Simulation summary

GGA-PBEsol predicts that trigonal Sn₃Se₂Te [P3̄m1, trigonal] (remark: doubtful) has a VRH shear modulus G of 31.91 GPa, a Young's modulus E in the Hill approximation of 79.83 GPa, an elastic stiffness coefficient c11 of 94.90 GPa, an elastic stiffness coefficient c12 of 26.19 GPa, an elastic stiffness coefficient c13 of 40.60 GPa and an elastic stiffness coefficient c33 of 75.86 GPa.
LDA gives orthorhombic MoO₃ (molybdic oxide) [Pna2₁, orthorhombic] ([001], [010] shear strain component = +1.5%) a mean nearest-neighbour distance of 1.770 angstrom, a minimum first-shell distance around Mo of 1.743 angstrom and a longest Mo bond length in the first coordination shell of 2.141 angstrom.
PW91 gives TiVSiGe [Pm] (+1.6% biaxial strain in the (010) plane) an electronic DOS in a window of about ±0.2 eV centered on the Fermi energy of 0.631 states/eV per atom and an avg. Fermi velocity vF of 3.400 10⁵ m/s.
GGA-PBEsol gives monoclinic CSi₂N₄ [P2₁/m, monoclinic] (uniaxial strain ε = +2% along [010]) a longest Si bond length in the first coordination shell of 1.754 angstrom and an average transverse strain of -0.290 %.
GGA-PBEsol gives Fe2PtPd [P4/mmm] (-2% biaxial strain in the (100) plane) a c-axis lattice parameter of 3.620 angstrom, a theoretical density of 13.14 g/cm^3, a mean nearest-neighbour distance of 2.594 angstrom, a minimum first-shell distance around Pt of 2.594 angstrom, a longest Pt bond length in the first coordination shell of 2.686 angstrom and a lattice strain Δd/d0 of the (100) planes of 2.284 %.
MACE-MPA-0 (machine-learned potential) predicts that monoclinic InAg₇O₄ [C2/m, monoclinic] has a B0 of 41 GPa.
r2SCAN+rVV10 predicts that monoclinic HfPtSe₄ [C2/m, monoclinic] (ε_biax = +2% in the (100) plane) (remark: doubtful: two programs disagree under rev-vdW-DF2) has a lattice parameter a of 13.40 angstrom and a lattice strain Δd/d0 of the (100) planes of -1.621 %.
GGA-PBE predicts that rhombohedral In₂GaAlO₆ [R3, rhombohedral] has a heat of formation of -1.9 eV per atom.
GGA-PBE gives ErS [F-43m] (-2.25% biaxial strain in the (001) plane, other dimensions held) an electronic DOS in a window of about ±0.2 eV centered on the Fermi energy of 2.745 states/eV per atom, an avg. Fermi velocity vF of 0.678 10⁵ m/s, a spin polarisation near the Fermi level of -77.90 %, a max. atomic spin moment ms of 2.327 μ_B, a ΔE vs. the undeformed cell of -3.516 meV atom⁻¹ and an average of the two in-plane principal stresses (tension taken as positive) of -2.349 GPa.
PET-OMat-S (machine-learned potential) predicts that Li4Nb3Mn3Te2O16 [Cm] (+1.2% uniaxial strain along [010]) (remark: not the ground state) has a volume of 13 Å³ per atom.
GGA-PBEsol predicts that trigonal CuAgInSn [P3m1, trigonal] (ε_biax = +1% in the (101̄0) plane) has an electronic DOS in a window of about ±0.2 eV centered on the Fermi energy of 0.379 states/eV per atom, an avg. Fermi velocity vF of 9.623 10⁵ m/s, a ΔE vs. the undeformed cell of 1.019 meV atom⁻¹ and an average of the two in-plane principal stresses (tension taken as positive) of 1.031 GPa.
PBE+D3(BJ) gives monoclinic WReS₂Se₂ [Pm, monoclinic] (ε_biax = +1.5% in the (001) plane) a volume of 19 Å³ per atom.
GGA-PBE predicts that trigonal MnRuCo₂Pb₂ [P3̄m1, trigonal] (uniaxial strain ε = -0.75% along [11̄00]) has an average transverse strain of 0.295 %.
GGA-PBEsol predicts that hexagonal TiMoN₂ [P6̄m2, hexagonal] has a heat of formation of -1.2 eV per atom.
GGA-PBEsol gives matlockite-type SrFCl [P4/nmm] (+3% uniaxial strain along [100]) (remark: without LO-TO splitting) a top zone-centre optical mode of 305 cm^-1.
LDA predicts that CdZnGa4O8 [F-43m] has a conduction-band effective mass of 0.21 m_e.
PET-OMat-S (machine-learned potential) predicts that TiBiSc2O6 [R3] has a VRH shear modulus G of 45.22 GPa, a Young's modulus E in the Hill approximation of 121.6 GPa, an elastic stiffness coefficient c11 of 225.2 GPa, an elastic stiffness coefficient c12 of 125.5 GPa, an elastic stiffness coefficient c13 of 99.92 GPa and an elastic stiffness coefficient c33 of 135.0 GPa.
GGA-PBEsol gives cubic TiMoAl [F4̄3m, cubic] a volume of 18 Å³ per atom.
r²SCAN gives trigonal Hf₃Zr₃Al₆C₁₀ [P3m1, trigonal] (ε_biax = +4.5% in the (112̄0) plane) a lattice strain Δd/d0 of the (112̄0) planes of -1.796 %.
GGA-PBE predicts that tetragonal PdFeCo₃Ni₃ [P4mm, tetragonal] has an electronic DOS in a window of about ±0.2 eV centered on the Fermi energy of 1.151 states/eV per atom, a spin polarisation near the Fermi level of -70.94 % and a max. atomic spin moment ms of 2.710 μ_B.
mBJ gives rhombohedral YScBi₂O₆ [R3, rhombohedral] (remark: doubtful) a conduction-band effective mass of 3.27 m_e.
MS2 gives MnPd2As [Fm-3m] a total magnetic moment per atom of 1.1 μB/atom.
r2SCAN+rVV10 gives trigonal SnHfS₂Se₂ [P3m1, trigonal] (lattice fixed to that of SnPtS₂Se₂) a computed VBM–CBM gap of 0.5 eV.
GGA-PBEsol gives KRbO8I2 [R-3m] a hole effective mass mh* harmonically averaged over directions of 3.490 m_e.
AM05 predicts that hexagonal HfNbC₂ [P6̄m2, hexagonal] (lattice fixed to that of TiNbC₂) has an electronic DOS in a window of about ±0.2 eV centered on the Fermi energy of 0.631 states/eV per atom and an avg. Fermi velocity vF of 3.269 10⁵ m/s.
GGA-PBEsol predicts that monoclinic CoAl₇ [P2/m, monoclinic] (ε_biax = +3% in the (001) plane) has a longest Al bond length in the first coordination shell of 2.922 angstrom and a lattice strain Δd/d0 of the (001) planes of -2.864 %.
GGA-PBE gives orthorhombic In₄AlP₅ [Imm2, orthorhombic] (under 8 GPa pressure) a conduction-band effective mass of 0.12 m_e.
GGA-PBE gives tetragonal FeGa₂Se₄ [I4̄2m, tetragonal] a theoretical density of 4.863 g/cm^3, a mean nearest-neighbour distance of 2.445 angstrom, a lattice parameter a of 5.524 angstrom, a c-axis lattice parameter of 11.44 angstrom and a mean bond length between the Fe site and its 4 nearest neighbours of 2.435 angstrom.
LDA gives trigonal TaMoSTe₃ [P3m1, trigonal] an electronic DOS in a window of about ±0.2 eV centered on the Fermi energy of 0.676 states/eV per atom.
GGA-PBE gives MnZn5O6 [P3m1] (+3% uniaxial strain along [11-20], other dimensions held) a total magnetic moment per atom of 0.4 μB/atom.
GGA-PBE gives β-Y2Si2O7 [C2/m] (+1% uniaxial strain along [010]) a lattice parameter a of 6.906 angstrom, a b lattice parameter of 9.155 angstrom, a c-axis lattice parameter of 4.761 angstrom, a theoretical density of 3.906 g/cm^3, a mean nearest-neighbour distance of 1.757 angstrom and a minimum first-shell distance around Y of 2.264 angstrom. In the lab, Y2Si2O7 (C2/m) shows a = 6.873, b = 8.97, c = 4.718 Å (298 K, on the paper's own axes). In the lab, unstrained Y2Si2O7 (keiviite, monoclinic, thortveitite group, C2/m) shows a density of 4.05 g/cm³.
MACE-MPA-0 (machine-learned potential) gives rhombohedral LaLuAl₂O₆ [R32, rhombohedral] a volume of 11 Å³ per atom.